First-principles data

Calculations on the Ba4 Hf1 O12 Ti3 (310) surface (space group I4mm) with HSE06, as a correction to r2SCAN+rVV10 (remark: from the mean of two faces 0.7 eV apart; a learned potential puts a cut that couldn't be used 0.15 J/m² lower; the crystal distorts in a learned potential) yield a HSE06 E_vac − E_VBM at the most stable surface of 6.25 eV and a HSE06 electron affinity of 2.64 eV.

Calculations on the As1 La3 S6 Sc2 (100) surface (space group Cmc21) with HSE06, as a correction to r2SCAN+rVV10 yield a HSE06 E_vac − E_VBM at the most stable surface of 3.69 eV and a HSE06 electron affinity of 2.36 eV.

Calculations on the (001) surface of HgZn11Ga2Al2S16Cl4 (space group P-4) with HSE06, as a correction to r2SCAN+rVV10 yield a HSE06 E_vac − E_VBM at the most stable surface of 8.83 eV and a HSE06 electron affinity of 5.95 eV.

Calculations on the K1 Li1 O1 (100) surface (space group Cmce) with HSE06, as a correction to r2SCAN yield a HSE06 E_vac − E_VBM at the most stable surface of 2.37 eV and a HSE06 electron affinity of -1.63 eV.

With HSE06, with the vacuum from r2SCAN, we obtain for the Ac1 N1 O4 (10-12) surface (space group P-62c) a HSE06 E_vac − E_VBM at the most stable surface of 6.08 eV.

With HSE06, as a correction to r2SCAN+rVV10, we obtain for the As2 Cl1 F1 Ge2 S6 (001) surface (space group P-1) a HSE06 E_vac − E_VBM at the most stable surface of 7.37 eV and a HSE06 electron affinity of 4.49 eV.

Calculations on the O7 Ra2 Sr1 Ti2 (001) surface (space group I4/mmm) with HSE06, with the vacuum from r2SCAN yield a HSE06 E_vac − E_VBM at the most stable surface of 3.63 eV and a HSE06 electron affinity of 0.20 eV.

With HSE06, as a correction to r2SCAN+rVV10, we obtain for the Hf1 N6 Re2 (110) surface (space group Pbcn) (remark: about 1.6 eV more on a face of like energy) a HSE06 E_vac − E_VBM at the most stable surface of 6.90 eV and a HSE06 electron affinity of 4.94 eV.

With HSE06, as a correction to r2SCAN+rVV10, we obtain for the As1 Cs7 Te2 (0001) surface (space group P63/mmc) a HSE06 E_vac − E_VBM at the most stable surface of 1.69 eV and a HSE06 electron affinity of 0.94 eV.

With HSE06, as a correction to r2SCAN+rVV10, we obtain for the Cd1 Li2 S4 Si1 (001) surface (space group I-42m) a HSE06 E_vac − E_VBM at the most stable surface of 7.37 eV and a HSE06 electron affinity of 4.94 eV.

Calculations on the Fe1 Ru2 Te3 Zr3 (010) surface (space group Imm2) with HSE06, as a correction to r2SCAN+rVV10 yield a HSE06 E_vac − E_VBM at the most stable surface of 3.96 eV and a HSE06 electron affinity of 2.09 eV.

With HSE06, as a correction to r2SCAN+rVV10, we obtain for the As1 Ba2 O1 Rb1 (121) surface (space group Pnma) (remark: about 0.7 eV more on a face of like energy) a HSE06 E_vac − E_VBM at the most stable surface of 1.90 eV and a HSE06 electron affinity of 0.57 eV.

Calculations on the (001) surface of Cd4(SH)S3Cl (space group P21/m) with HSE06, as a correction to r2SCAN+rVV10 yield a HSE06 E_vac − E_VBM at the most stable surface of 6.67 eV and a HSE06 electron affinity of 4.06 eV.

Calculations on the Cl1 H1 Hg1 S3 Zn2 (001) surface (space group P21/m) with HSE06, as a correction to r2SCAN+rVV10 (remark: about 1.1 eV less on a face of like energy) yield a HSE06 E_vac − E_VBM at the most stable surface of 7.37 eV and a HSE06 electron affinity of 4.74 eV.

Calculations on the Al1 Cd1 Li1 Te3 (110) surface (space group C2221) with HSE06, as a correction to r2SCAN+rVV10 (remark: about 0.8 eV more on a face of like energy) yield a HSE06 E_vac − E_VBM at the most stable surface of 5.28 eV and a HSE06 electron affinity of 2.60 eV.

With HSE06, as a correction to r2SCAN+rVV10, we obtain for the Cd1 S1 (001) surface (space group P4/nmm) a HSE06 E_vac − E_VBM at the most stable surface of 6.85 eV and a HSE06 electron affinity of 4.82 eV. As measured, Cd1 S1 (P63mc) has an ionisation energy of 7.26 eV (photoemission) and an electron affinity of 4.8 eV (single crystal, photoemission).

With HSE06, as a correction to r2SCAN, we obtain for the Ba1 O5 Sn2 (100) surface (space group C2/c) a HSE06 E_vac − E_VBM at the most stable surface of 4.58 eV and a HSE06 electron affinity of 1.44 eV.

With HSE06, as a correction to r2SCAN+rVV10, we obtain for the As3 Ba8 K4 O4 Sb1 (001) surface (space group P1) a HSE06 E_vac − E_VBM at the most stable surface of 2.14 eV and a HSE06 electron affinity of 0.29 eV.

Calculations on the Ac2 Cl2 Si1 (0001) surface (space group P-3m1) with HSE06, as a correction to r2SCAN+rVV10 yield a HSE06 E_vac − E_VBM at the most stable surface of 4.49 eV and a HSE06 electron affinity of 3.48 eV.

With HSE06, with the vacuum from r2SCAN+rVV10, we obtain for the P1 S4 Tl3 (010) surface (space group Pnma) a HSE06 E_vac − E_VBM at the most stable surface of 5.24 eV.

Calculations on the S1 Se1 W1 (100) surface (space group Pnnm) with HSE06, as a correction to r2SCAN+rVV10 yield a HSE06 E_vac − E_VBM at the most stable surface of 5.26 eV and a HSE06 electron affinity of 3.76 eV.

With HSE06, as a correction to r2SCAN+rVV10, we obtain for the Bi2 Li2 Rb1 Sb1 Se3 Te3 (001) surface (space group C2/m) a HSE06 E_vac − E_VBM at the most stable surface of 2.17 eV and a HSE06 electron affinity of 0.71 eV.

Calculations on the H6 K3 Lu1 (101) surface (space group P21/c) with HSE06, as a correction to r2SCAN (remark: about 1.2 eV more on a face of like energy) yield a HSE06 E_vac − E_VBM at the most stable surface of 4.93 eV and a HSE06 electron affinity of 0.69 eV.

With HSE06, as a correction to r2SCAN+rVV10, we obtain for the H2 O6 Sc4 Se1 (0001) surface (space group R-3m) a HSE06 E_vac − E_VBM at the most stable surface of 1.71 eV and a HSE06 electron affinity of -0.40 eV.

Calculations on the Ba1 F1 Li1 Te1 (102) surface (space group P4/nmm) with HSE06, as a correction to r2SCAN+rVV10 yield a HSE06 E_vac − E_VBM at the most stable surface of 4.78 eV and a HSE06 electron affinity of 1.39 eV.

Calculations on the Cd1 Ge1 Hg1 S4 (010) surface (space group Pc) with HSE06, as a correction to r2SCAN+rVV10 yield a HSE06 E_vac − E_VBM at the most stable surface of 6.69 eV and a HSE06 electron affinity of 4.25 eV.

Calculations on the (001) surface of CsYTiNbO6F (space group P21) with HSE06, as a correction to r2SCAN yield a HSE06 E_vac − E_VBM at the most stable surface of 5.22 eV and a HSE06 electron affinity of 0.36 eV.

With HSE06, as a correction to r2SCAN, we obtain for the ordered K1.2Li0.8O (100) surface (space group P2221) (remark: the crystal distorts in a learned potential) a HSE06 E_vac − E_VBM at the most stable surface of 1.99 eV and a HSE06 electron affinity of -0.64 eV.

With HSE06, as a correction to r2SCAN+rVV10, we obtain for the (001) surface of MgCdTe2 (space group P-4m2) a HSE06 E_vac − E_VBM at the most stable surface of 5.95 eV and a HSE06 electron affinity of 3.99 eV.

Calculations on the (0001) surface of CaCdIn(OH)S3 (space group R-3m) with HSE06, as a correction to r2SCAN+rVV10 yield a HSE06 E_vac − E_VBM at the most stable surface of 7.39 eV and a HSE06 electron affinity of 5.32 eV.

With HSE06, as a correction to r2SCAN+rVV10, we obtain for the (001) surface of AgCdSCl (space group P-4m2) a HSE06 E_vac − E_VBM at the most stable surface of 6.94 eV and a HSE06 electron affinity of 5.55 eV.

Calculations on the (111) surface of Ba3PO2N2H (space group C2/c) with HSE06, as a correction to r2SCAN (remark: about 1.7 eV more on a face of like energy) yield a HSE06 E_vac − E_VBM at the most stable surface of 2.36 eV and a HSE06 electron affinity of -1.29 eV.